Calculated properties

With LDA, we obtain for a 2D form of ordered Hf₀.₅Zr₀.₅S₁.₅Se₀.₅ (Cm) (2 layers) (remark: doubtful) a valence band maximum below the vacuum level of 6.0 eV. Calculations on a 2D form of TaSnS₄ (P2/m) (1 layer) with LDA yield a D(E) averaged from about 0.2 eV below to about 0.2 eV above EF of 0.415 states/eV per atom. Calculations on a 2D form of ordered GaTe₀.₂₅Se₀.₂₅S₀.₅ with vdW-DF-C09 (remark: doubtful) yield a valence band maximum below the vacuum level of 5.5 eV. Calculations on the neutral silicon vacancy (site 4 of 13) in Si₁₃C₃ (Pm) (32-atom cell) with GFN1-xTB (tight binding) yield a D(E) averaged from about 0.4 eV below to about 0.4 eV above EF of 0.215 states/eV per atom. With LDA, we obtain for a 2D form of NiBr₂ (R-3m) (2 layers) a magnetic moment of 0.7 μ_B/atom. With r2SCAN, we obtain for Nb₃CN₂ (Amm2) (remark: doubtful: the average over energy may be far from the value at the Fermi level itself, and can even change the other way) a D(E) averaged from about 0.4 eV below to about 0.4 eV above EF of 0.239 states/eV per atom. With PBEsol, we obtain for a neutral Hf vacancy (next to 2 C and 4 N) in Hf2CN (P4/mmm) (32-atom cell) a D(E) averaged from about 0.4 eV below to about 0.4 eV above EF of 0.184 states/eV per atom. Calculations on Pb substituting for Bi in K3BiO3 (P213) (1 in 4) with PBEsol yield a substitution energy of 1.5 eV. Calculations on a 2D form of MnBi₂Se₂Te₂ (R3m) (1 layer) with PBE+D3(BJ) (remark: doubtful) yield a valence band maximum below the vacuum level of 4.5 eV. Calculations on Si2As2O (Cmc21) with PBE+D3 yield a calculated band gap of 1.1 eV. Calculations on a substitutional cadmium impurity at the zinc site (10-fold site) in Lu₂Zn₁₇ (R-3m) (1 in 34) with BLYP (remark: doubtful: it includes the strain energy of another functional's geometry) yield a substitution energy of 1.1 eV. Calculations on IrCo₂Ni(100) (P2₁/m) (15.4 Å film) with PBE yield a surface formation energy of 2.5 J/m^2. With r2SCAN, we obtain for GaAl₂N₃ (P-3m1) a cell parameter a of 2.898 Å and a lattice parameter c of 7.107 Å. Calculations on Sn4Ge3Si5 (Cm) with PBE0 (remark: doubtful) yield a calculated HOMO-LUMO gap of 1.342 eV. With r2SCAN+D3(BJ), we obtain for Al₃PAs₂(11-20) (P3m1) (9.9 Å film) a calculated direct gap Eg,dir of 1.405 eV. With PBE+D3, we obtain for GeSiCSn(11-20) (P3m1) (5.6 Å film) a D(E) averaged from about 0.2 eV below to about 0.2 eV above EF of 0.341 states/eV per atom. With MACE-MPA-0 (machine-learned potential), we obtain for ordered In₀.₂₅Ga₀.₇₅P₀.₂₅Sb₀.₇₅ (Pm) a heat of formation of -0.2 eV/atom. Calculations on the neutral platinum vacancy in C15 SrPt₂ (24-atom cell) with PBE yield a D(E) averaged from about 0.4 eV below to about 0.4 eV above EF of 0.555 states/eV per atom. Calculations on the (110) surface of zinc-blende AlP (F-43m) (11.7 Å film) with r2SCAN yield an electron affinity of 4.4 eV. With HSE06@PBE, we obtain for a neutral N vacancy (next to 6 Li and 1 Mo) in Li12WMoN8 (P-4m2) (44-atom cell) a calculated maximum gap around the Fermi energy of 1.493 eV, a calculated HOMO-LUMO gap of 0.817 eV, a M_tot per cell of 1 μ_B and a maximum atom-resolved spin moment of 0.343 μ_B. Calculations on the (11-20) surface of GaAlNAs (R3m) (7.0 Å film) with PBEsol yield an electron affinity of 4.1 eV. Calculations on rock-salt SnP (Fm-3m) with PBE+D3(BJ) yield a V/N of 21 A^3/atom. Calculations on the (100) surface of CeFeSi (P4/nmm) (4.0 Å film) with PBEsol yield an electron affinity of 3.1 eV. Calculations on a sheet of BiSbSeTe2 (Pm) (2 layers) with PBE+D3 (remark: doubtful) yield a valence band maximum below the vacuum level of 4.7 eV. With PBE, we obtain for the (010) surface of PdNiGe2 (P21/m) (7.1 Å film) a work function of 4.5 eV. With PBE0@PBE, we obtain for ordered Ge₀.₂₅Si₀.₇₅ (R3m) a calculated direct gap Eg,dir of 2.380 eV. Calculations on Ti2Co3Al3 (P-4m2) with LDA yield a D(E) averaged from about 0.4 eV below to about 0.4 eV above EF of 1.013 states/eV per atom. Calculations on a 2D form of WSeTe (R3m) (3 layers) with LDA (remark: doubtful) yield a valence band maximum below the vacuum level of 5.6 eV. Calculations on a 2D form of LiO₄I (I4₁/a) (4 layers) with PBE+D3(BJ) yield an electron affinity of 6.7 eV. Calculations on a substitutional tungsten impurity at the molybdenum site in Mg₂MoN₂Cl (P-6m2) (1 in 4) with PBEsol yield a substitution energy of 0.2 eV. Calculations on rutile MoO₂ (P4₂/mnm) with PBE yield a cell parameter a of 4.670 Å, a lattice parameter c of 3.200 Å, a D_calc of 6.088 g cm⁻³, an average nearest-neighbour interatomic distance of 2.013 Å and a shortest interatomic distance of 2.013 Å. Experimentally, MoO2 (P42/mnm) has a = 4.847, c = 2.814 Å (diffraction). Experimentally, MoO2 (P21/c) has a density of 6.47 g/cm³ (given as specific gravity). Calculations on a neutral cadmium antisite on the zinc site (site 2 of 2) in ordered Cd₀.₅Zn₀.₅S (P3m1) (32-atom cell) with vdW-DF-cx yield a calculated maximum gap around the Fermi energy of 1.434 eV and a calculated HOMO-LUMO gap of 1.434 eV.